First-principles data

| crystal | symmetry | system | theory | calculated band gap E_g [eV] | experiment |
|---|---|---|---|---|---|
| protactinium mononitride | #186 | - | revTPSS | 0.00 | - |
| GeBi2Te4 | - | sheet, +1% biaxial strain in its plane | HSE06 hybrid DFT | 0.66 | - |
| spinel tritin tetranitride | #227 | - | GLLB-SC | 1.02 | band gap 1.6 eV (powder, soft X-ray absorption and emission spectroscopy) |
| ordered Hf₀.₂₅Zr₀.₅Ti₀.₂₅O₂ | #38 | - | mBJ | 3.59 | - |
| germanium | #96 | - | DFT-LDA | 0.57 | - |
| ReMoO₆ | #129 | - | WC | 0.00 | - |
| Be | P63/mmc | +0.8% biaxial strain in the (0001) plane | DFT (PBE) | 0.00 | unstrained Be (P63/mmc): band gap 0 eV (a metal, no gap) |
| HfZr2TaSi4 | Pmm2 | - | LAK | 0.00 | - |